formula  symmetry  case  method  remark  computed smallest direct gap [eV]  measured
S3Se2Zn5  R3m  uniaxial [0001] strain of -1.5%  r2SCAN  -  2.115  -
Cd2Pb3S5  I4/mmm  -0.75% (100) biaxial strain  TASK  -  1.714  -
Ag4In4Se5S3  P1  -  GW (G0W0@r2SCAN)  -  0.961  -
SbCl3 (antimony trichloride)  Ama2  -  r2SCAN+D3(BJ)  doubtful: it relaxed to a cell whose proportions differ from the given one's by over 8%  3.761  -
ZrGeO4 (zirconium germanate)  Cm  -  GW (G0W0@PBEsol)  -  5.132  -
BaMg2Si2O7  C2/c  +4.5% biaxial strain in the (001) plane, other dimensions held  DSH  -  8.331  -
O7Sc2Ti2  Fd-3m  -  DD-r2SCANH  -  4.263  -
Al2Ga3InN6  C222  -  evGW0@PBEsol  -  2.986  -
Ga5Al3Se7S  P3m1  at 2 GPa  DSH  -  2.204  -
C2N2Se3  Pnma  -  evGW@r2SCAN  -  4.584  -
AlBiO3  R3c  keeping the BiFeO3 lattice  PBEsol  -  3.069  -
Bi2Se3  P21/m  -  optB88-vdW  -  0.979  Bi2Se3 (trigonal layered, R-3m): band gap 0.2 eV (optical measurement)
AgO2Pt  P2/m  -  PBE0  -  2.676  -
AgLa2LiO2S2  P-4m2  -  DSH  -  3.850  -
Hg4Mg2SSe5  P1  -  r2SCANh  -  0.956  -
C4H6AuF6N2P  Pa-3  uniaxial [110] strain of +1%  HSE06+D3(BJ)  doubtful: the cells may differ in a second way, such as a distortion that only some of them made, so their differences needn't come from the stated change  5.904  -